Computed values

| compound | space group | system | functional | remark | result | observed |
|---|---|---|---|---|---|---|
| ZrAs$_2$ | Pnma, No. 62 | - | HSE06 + SOC | - | undoped conductivity over relaxation time (300 K) 63 ×10¹⁸ per Ω m s; undoped conductivity over relaxation time (600 K) 67 ×10¹⁸ per Ω m s; undoped conductivity over relaxation time (900 K) 72 ×10¹⁸ per Ω m s | - |
| CsCu$_2$Sc$_3$Te$_6$ | C2/m, No. 12 | - | r2SCAN + SOC | The undoped crystal's own electrons and holes change the coefficient by 10 μV/K or more up to 10¹⁹ per cm³ at 300 K, up to 10¹⁹ at 600 K and up to 10²⁰ at 900 K, and the second set's often at heavier doping and lower temperature too. Those values hang on the gap, and on giving electrons and holes the same relaxation time. r2SCAN usually makes a gap too narrow. HSE06 gives these bands a gap of 0.47 eV | undoped carriers of each sign (300 K) 2.5e+18 per cm³; undoped carriers of each sign (600 K) 1.7e+19 per cm³; undoped carriers of each sign (900 K) 4.7e+19 per cm³ | - |
| AgCd$_2$GaO$_4$ | I$\bar{4}$2m, No. 121 | - | r2SCAN | - | mean phonon frequency (Ag) 65 cm-1; mean phonon frequency (Cd) 117 cm-1; mean phonon frequency (Ga) 243 cm-1; mean phonon frequency (O) 417 cm-1 | - |
| BaAl(BO$_3$)F$_2$ | P$\bar{6}$2c, No. 190 | valence-band holes | r2SCAN + SOC | The holes are so heavy that they may hop rather than move in bands, which the calculation assumes | highest power factor over relaxation time (300 K) 22 ×10¹⁰ W/(m K² s); highest power factor over relaxation time (600 K) 24 ×10¹⁰ W/(m K² s); highest power factor over relaxation time (900 K) 22 ×10¹⁰ W/(m K² s) | - |
| MgIn$_2$N$_2$ | R$\bar{3}$m, No. 166 | - | r2SCAN | - | highest mode slope 5.2 cm-1/GPa; highest mode Gruneisen parameter 1.12; least Gruneisen parameter of modes from 50 cm-1 0.9; bulk modulus 115 GPa | - |
| LaHfSbO6 | P-31c | at 600 K | r2SCAN | - | lattice thermal conductivity within one 100 nm grain (a) 2.6 W/(m K); lattice thermal conductivity within one 100 nm grain (b) 2.6 W/(m K); lattice thermal conductivity within one 100 nm grain (c) 2.0 W/(m K) | - |
| VIr3 | Pm-3m | at 300 K | r2SCAN | - | median free path (heat carriers) 14 nm; median speed (heat carriers) 2.1 km/s; median lifetime (heat carriers) 7.5 ps | - |
| monoclinic ScCuAs₂O₇ | C2 | - | r2SCAN | signs depend on the cell's orientation | Pockels coefficient (r41) -8.67 pm/V; Pockels coefficient (r43) -7.38 pm/V; Pockels coefficient (r22) 3.29 pm/V; Pockels coefficient (r52) 3.28 pm/V; Pockels coefficient (r61) -2.19 pm/V; Pockels coefficient (r63) -0.87 pm/V | - |
| LiBa$_2$AlS$_4$ | P2$_1$/m, No. 11 | - | r2SCAN+rVV10 | - | rms displacement along one axis at 298 K (Li) 0.131 Å; rms displacement along one axis at 298 K (Ba) 0.110 Å; rms displacement along one axis at 298 K (Al) 0.092 Å; rms displacement along one axis at 298 K (S) 0.114 Å | - |
| DyNiSb | F$\bar{4}$3m, No. 216 | - | r2SCAN | - | electron Frohlich coupling 0.211; electron polaron binding 4.9 meV; hole Frohlich coupling 0.128; hole polaron binding 3.0 meV; hole polaron mass 0.34 m_e; mean longitudinal polar phonon 23 meV | - |
| InGaF4 | Cmcm | - | r2SCAN | without LO-TO splitting | top optical phonon 568 cm-1 | - |
| TaGe | P2$_1$3, No. 198 | - | r2SCAN | - | plasma energy 4.4 eV; root mean square Fermi speed 0.64 ×10⁶ m/s; states of both spins at Fermi level 0.30 per eV per atom; electron phonon coupling lambda 0.33; transport electron phonon coupling 0.34; phonon energy below which half of the transport coupling lies 15 meV | - |
| CuCoF4 | Cmmm | - | r2SCAN+U | - | percent change of axes for 1 percent of volume (a) 0.41; percent change of axes for 1 percent of volume (b) 0.36; percent change of axes for 1 percent of volume (c) 0.24 | - |
| AgAlTe$_2$ | Pmn2$_1$, No. 31 | - | r2SCAN+rVV10 | - | volume 30.5 Å³/atom | AgAlTe2 (I-42d): volume 29.31 Å³/atom (diffraction) |
| brownmillerite Ca$_2$FeGaO$_5$ | - | at 300 kelvin | r2SCAN+U | - | frequency below which heat is carried in 100 nm grains (50%) 79 cm-1; frequency below which heat is carried in 100 nm grains (90%) 319 cm-1 | - |
| Ba$_3$Se$_2$S | Immm, No. 71 | - | r2SCAN+rVV10 | - | rms displacement at 298 K (Ba, a) 0.100 Å; rms displacement at 298 K (Ba, b) 0.103 Å; rms displacement at 298 K (Ba, c) 0.101 Å; rms displacement at 298 K (Se, a) 0.104 Å; rms displacement at 298 K (Se, b) 0.104 Å; rms displacement at 298 K (Se, c) 0.105 Å | - |